Simulation summary

MACE-MPA-0 (machine-learned potential) predicts that PdAu2Zn2 in R-3m (-1% biaxial strain in the (0001) plane) has an atomic volume of 16 Å³/atom.
DFT (PBEsol) gives Co2PdAl3 in P-3m1 an average DOS within approximately ±0.4 eV of the Fermi level of 0.513 states/eV per atom, a spin polarisation near the Fermi level of 3.40 %, an arithmetic mean of the Voigt and Reuss shear moduli of 87.39 GPa, an isotropic Young's modulus in the Voigt–Reuss–Hill (VRH) scheme of 225.4 GPa, a highest Γ-point phonon frequency of the simulation cell of 360.3 cm^-1 and a highest spin magnetic moment among all atomic sites of 0.528 μ_B.
PET-OMAD-S (machine-learned potential) predicts that ordered Cd<sub>0.2</sub>Mg<sub>0.8</sub>S<sub>0.2</sub>Se<sub>0.8</sub> in I-4m2, #119 (remark: without LO-TO splitting) has a highest-frequency Γ mode without LO–TO splitting of 341 cm^-1.
MACE-MPA-0+D3(BJ) (machine-learned potential) gives Cd<sub>5</sub>OSe<sub>4</sub> in I-4m2, #119 (remark: without LO-TO splitting) a highest-frequency Γ mode without LO–TO splitting of 321 cm^-1.
SevenNet-l3i5 (machine-learned potential) predicts that ordered HgSe<sub>0.4</sub>Te<sub>0.6</sub> in R3m, #160 ([1-100] axis strained by +1.5%, remaining dimensions unchanged) has a lowest ω<sub>opt</sub>(Γ) (< 0 if imaginary) of 16.37 cm^-1.
DFT (r2SCAN) predicts that V2TiSiC4 in P3m1 (remark: without LO-TO splitting) has a highest-frequency Γ mode without LO–TO splitting of 748 cm^-1.
PET-OMAD-S (machine-learned potential) predicts that SnGeSi in C2/m (-0.8% biaxial strain in the (100) plane) has a strain energy E<sub>s</sub> of 1.160 meV/atom and a mean in-plane stress σ<sub>∥</sub> (positive = tensile) of -0.931 GPa.
DFT (PBEsol) gives Ta<sub>2</sub>Ti<sub>2</sub>MoP<sub>5</sub> in P-6m2, #187 an elastic stiffness c13 of 147.4 GPa, an elastic stiffness c33 of 385.5 GPa, an elastic stiffness c44 of 171.6 GPa, a highest spin magnetic moment among all atomic sites of 0.204 μ_B, a Poisson's ratio ν<sub>H</sub> in the Hill approximation of 0.251 and a v<sub>L</sub> (polycrystal) of 6.498 km s⁻¹.
hybrid DFT (HSE06) gives strontium pyroniobate in C2/m, #12 a calculated band gap E<sub>g</sub> of 5.7 eV. Experiment gives Sr2Nb2O7 (phase not stated) a band gap of 3.9 eV (indirect, with tail to 3.4 eV, photoelectrolysis quantum efficiency).
hybrid DFT (HSE06) predicts that ordered Sc<sub>0.25</sub>Ga<sub>0.25</sub>Al<sub>0.5</sub>N in P3m1, #156 has a calculated band gap E<sub>g</sub> of 4.1 eV.
hybrid DFT (HSE06) predicts that PdAu2In in P4/mmm has an elastic stiffness c13 of 123.3 GPa, an elastic stiffness c33 of 155.8 GPa, an elastic stiffness c44 of 32.64 GPa, a Poisson's ratio ν<sub>H</sub> in the Hill approximation of 0.414, a v<sub>L</sub> (polycrystal) of 3.419 km s⁻¹ and a S-wave velocity of the polycrystalline material of 1.313 km s⁻¹.
PET-OMat-S (machine-learned potential) predicts that TiW<sub>2</sub>Ir in P4<sub>2</sub>/mmc, #131 has a lowest ω<sub>opt</sub>(Γ) (< 0 if imaginary) of 94.77 cm^-1.
SevenNet-0 (machine-learned potential) gives Ba<sub>2</sub>PtAgN in P4/mmm, #123 an atomic volume of 28 Å³/atom.
DFT (PBEsol) gives Mo<sub>2</sub>TiS<sub>5</sub>Se in Cm, #8 an average DOS within approximately ±0.2 eV of the Fermi level of 0.321 states/eV per atom.
DFT (PBEsol) predicts that CaGaInS<sub>4</sub> in P4/nbm, #125 has a lowest ω<sub>opt</sub>(Γ) (< 0 if imaginary) of 55.71 cm^-1, a mean clamped-ion dielectric constant of 6.386, a static refractive index n(0) averaged over directions of 2.527 and a linear birefringence (e-ray index minus o-ray index) of 0.335.
PET-MAD-S 1.6 (machine-learned potential) predicts that ordered KCuSe<sub>0.5</sub>Te<sub>0.5</sub> in P-6m2, #187 has an elastic stiffness c44 of 16.38 GPa, a Poisson's ratio ν<sub>H</sub> in the Hill approximation of 0.238, a v<sub>L</sub> (polycrystal) of 3.880 km s⁻¹, a S-wave velocity of the polycrystalline material of 2.275 km s⁻¹ and a Debye temperature from elastic constants of 251.9 K.
BLYP predicts that cubic perovskite caesium magnesium chloride (at 1 GPa) has a calculated minimum direct band gap of 4.134 eV. Measurements on CsMgCl3 (P63/mmc) at ambient pressure find a band gap of 8.5 eV.
DFT (PBEsol) predicts that ordered InP<sub>0.75</sub>Sb<sub>0.25</sub> in P3m1, #156 has an elastic stiffness c44 of 21.74 GPa, a Poisson's ratio ν<sub>H</sub> in the Hill approximation of 0.307, a hardness (Vickers, empirical estimate) of 3.891 GPa, a v<sub>L</sub> (polycrystal) of 4.263 km s⁻¹, a S-wave velocity of the polycrystalline material of 2.252 km s⁻¹ and a Debye temperature from elastic constants of 248.2 K.
hybrid DFT (HSE06) predicts that SrZnSi in P6<sub>3</sub>/mmc, #194 has an atomic volume of 24 Å³/atom.
optB86b-vdW+SOC gives Ta4WCr in P4/mmm a calculated band gap E<sub>g</sub> of 0.0 eV.
DFT (r2SCAN) gives MgNbRuIr in F-43m, #216 a calculated band gap E<sub>g</sub> of 0.0 eV.
r²SCAN+rVV10 gives ordered Al<sub>2</sub>S<sub>2</sub>Te<sub>0.5</sub>Se<sub>0.5</sub> in Cm, #8 a calculated band gap E<sub>g</sub> of 1.2 eV.
hybrid DFT (HSE06) gives ordered Zn<sub>0.5</sub>Cd<sub>1.5</sub>As<sub>2</sub>O<sub>7</sub> in C2, #5 a highest Γ-point phonon frequency of the simulation cell of 967.5 cm^-1.
SCAN+rVV10 gives ordered Cs<sub>1.5</sub>Li<sub>1.5</sub>Sb in R-3m, #166 a hole effective mass (harmonic mean over directions) of 1.391 mₑ.
hybrid DFT (HSE06) predicts that hexagonal diamond Si in P63/mmc (-2% biaxial strain in the (11-20) plane) has a calculated minimum direct band gap of 1.413 eV, a strain energy E<sub>s</sub> of 11.74 meV/atom and a mean in-plane stress σ<sub>∥</sub> (positive = tensile) of -4.769 GPa. As measured, unstrained Si (diamond, Fd-3m) has a smallest direct gap of 3.45 eV (single crystal, onset of direct transitions).
hybrid DFT (HSE06) predicts that Ag<sub>2</sub>CdGeS<sub>2</sub>Te<sub>2</sub> in Fmm2, #42 has a lowest ω<sub>opt</sub>(Γ) (< 0 if imaginary) of 29.55 cm^-1.
DFT (LDA) gives D03 Fe<sub>3</sub>Ga (at 6 GPa) a lowest ω<sub>opt</sub>(Γ) (< 0 if imaginary) of 222.2 cm^-1.
optB88-vdW predicts that Hf<sub>2</sub>ZrSeTe<sub>5</sub> in P3m1, #156 (at 8 GPa) has an atomic volume of 26 Å³/atom.
AM05 gives WFe2Ni in P4/mmm (at 5 GPa) an average DOS within approximately ±0.2 eV of the Fermi level of 0.747 states/eV per atom, an average Fermi velocity of 2.754 10⁵ m/s, a spin polarisation near the Fermi level of -48.06 % and a highest spin magnetic moment among all atomic sites of 1.084 μ_B.
DFT (PBEsol) predicts that HfZr3N4Se2 in Cm has a heat of formation of -1.7 eV atom⁻¹.
DFT (PBEsol) predicts that magnesium gallium selenide in I-4, #82 has an arithmetic mean of the Voigt and Reuss shear moduli of 19.11 GPa, an isotropic Young's modulus in the Voigt–Reuss–Hill (VRH) scheme of 48.63 GPa, an elastic stiffness c11 of 50.96 GPa, an elastic stiffness c12 of 22.06 GPa, an elastic stiffness c13 of 31.03 GPa and an elastic stiffness c33 of 52.13 GPa.
DFT (LDA) predicts that SrLaAgIn in F-43m, #216 has a compression modulus of 50 GPa.